Computed values

| Crystal | Space group | Functional | Remark | Result | expt. |
|---|---|---|---|---|---|
| Fe3Ge2Mn3P | P-62m | DFT-r2SCAN | - | density 7.57 g/cm³; energy above competing phases -23 meV/atom; cohesive energy 4.18 eV/atom; states at Fermi level 0.45 per eV per atom | - |
| HfLu2O6Zn | Cmc21 | r²SCANh | - | calculated band gap 5.00 eV | - |
| BiS3Y | Pnma | DFT-HSE06 | - | calculated least direct gap 2.35 eV | - |
| CaAl2Si2 | P-3m1 | DFT-PBE | - | density 2.35 g/cm³; energy above competing phases -68 meV/atom; cohesive energy 3.88 eV/atom; states at Fermi level 0.14 per eV per atom | - |
| BaHg2Sn2 | P42/mnm | DFT-r2SCAN | - | energy of formation -0.36 eV per atom | - |
| beta-F2Sn | - | r²SCAN+rVV10 | - | volume 17.0 Å³ per atom | volume 18.11 Å³/atom (diffraction) |
| BiCl6Cs3 | R-3c | DFT-HSE06 | - | calculated least direct gap 5.12 eV | - |
| HfO2 | Pca21 | r²SCAN, quasi-harmonic to first order | - | mean linear thermal expansion at 300 K by r2SCAN 6.7 10⁻⁶/K; mean linear thermal expansion from 300 to 1000 K by r2SCAN 7.8 10⁻⁶/K; mean Grüneisen parameter at 300 K by r2SCAN 1.53 | HfO2 (monoclinic, P21/c): linear thermal expansion coefficient 5.8 10⁻⁶/K (polycrystal, 298 to 1573 K) |
| AsGaO3 | R-3 | DD-r²SCANH with spin-orbit coupling | - | calculated band gap 6.11 eV | - |
| P2PmRu2 | I4/mmm | DFT-r2SCAN | 4f moments left out | net moment 0.00 μB per atom | - |
| KLiBeF4 | P63 | r²SCAN0 | - | energy of formation -3.41 eV per atom | - |
| cubic Cl3KMn | - | r²SCAN+U | - | calculated least direct gap 4.85 eV | - |